Crystal & Symmetry & System & Method & Result & experimental value \\
\hline
Ba4 N1 Te2 & I4/mmm & - & r²SCAN+rVV10 & plasma frequency 2.37 eV; rms Fermi velocity 4.00 ×10⁵ m/s; resistivity times mean free path 36.9 ×10⁻¹⁶ Ω m²; lowest plasma frequency 1.45 eV; highest plasma frequency 2.71 eV; resistivity times mean free path along best axis 28.5 ×10⁻¹⁶ Ω m² & - \\
TaNb2Mo5 & I4/mmm & - & r²SCAN & colour CIELAB (L*) 80; colour CIELAB (a*) 1; colour CIELAB (b*) -2; colour CIELAB (C*) 2 & - \\
Mn1 Pd4 Pt1 & P2/m & - & r²SCAN & elastic constant (C11) 274 GPa; elastic constant (C12) 144 GPa; elastic constant (C13) 130 GPa; elastic constant (C22) 270 GPa; elastic constant (C23) 122 GPa; elastic constant (C33) 304 GPa & - \\
CoFeCm$_{2}$O$_{6}$ & P2$_{1}$/c & - & r²SCAN+U & other spins edge below the valence band top 0.46 eV; other spins edge above the conduction band bottom 0.43 eV & - \\
Ni2Al5 & C2/c & - & r²SCAN & resistivity times mean free path along worst axis 22.6 ×10⁻¹⁶ Ω m² & - \\
Ag1 Cl6 Cu1 Sc1 & C2/c & - & r²SCAN+U & mean Bader basin volume (Ag) 20.1 Å³; mean Bader basin volume (Cu) 10.8 Å³; mean Bader basin volume (Sc) 9.7 Å³; mean Bader basin volume (Cl) 28.0 Å³ & - \\
L10 TiGa & P4/mmm & - & r²SCAN & plasma frequency 5.04 eV; rms Fermi velocity 4.97 ×10⁵ m/s; resistivity times mean free path 9.90 ×10⁻¹⁶ Ω m²; lowest plasma frequency 4.44 eV; highest plasma frequency 5.31 eV; resistivity times mean free path along best axis 8.92 ×10⁻¹⁶ Ω m² & - \\
Ca3 Ir1 Si3 & Cmcm & - & r²SCAN & mean Bader basin volume (Ca) 14.1 Å³; mean Bader basin volume (Ir) 30.2 Å³; mean Bader basin volume (Si) 24.4 Å³ & - \\
Ga4 Rh1 Zn1 & I4/mcm & - & r²SCAN & states at the Fermi level per eV per atom of its element (Rh 4d) 0.36; states at the Fermi level per eV per atom of its element (Zn 3d) 0.019; states at the Fermi level per eV per atom of its element (Ga 4s) 0.088; states at the Fermi level per eV per atom of its element (Ga 4p) 0.35 & - \\
Ir1 N1 Sr2 & P4/mmm & 193Ir Mössbauer spectroscopy & r²SCAN+rVV10 & isomer shift against Ir metal (Ir) 1.72 mm/s & - \\
As1 O5 Sb1 & C2/c & - & r²SCAN & elastic constant (C46) 10.2 GPa & - \\
F2 Ge1 H4 N2 & C2/m & - & r²SCAN+rVV10 & distance to the next valence band 0.95 eV & - \\
LiNbO3 & Pbcm & - & r²SCAN & volume 11 Å³ per atom & LiNbO3 (R3c): volume = 10.62 Å³/atom (293 K, diffraction) \\
Ag1 Ca2 Ga7 & P4mm & - & r²SCAN & electrons per atom (filled shells, Ag 4d) 9.7; band centre from the Fermi level (filled shells, Ag 4d) -5.58 eV; electrons per atom (filled shells, Ga 4s) 1.1; band centre from the Fermi level (filled shells, Ga 4s) -6.60 eV; electrons per atom (filled shells, Ga 4p) 2.3; band centre from the Fermi level (filled shells, Ga 4p) -3.51 eV & - \\
Cu2 Si2 Tm1 & I4/mmm & - & r²SCAN & shear modulus 80.1 GPa; Young's modulus 199 GPa; Poisson ratio 0.24; density 7.70 g/cm³; hydrostatic bulk modulus 129 GPa; universal anisotropy index 0.15 & - \\
Al2 Ba3 Cu4 & C2/m & - & r²SCAN & absorption of a small sphere in water (400 to 700 nm) 32 μm²/μm³; absorption of a small sphere in water (700 to 1350 nm) 5.5 μm²/μm³ & - \\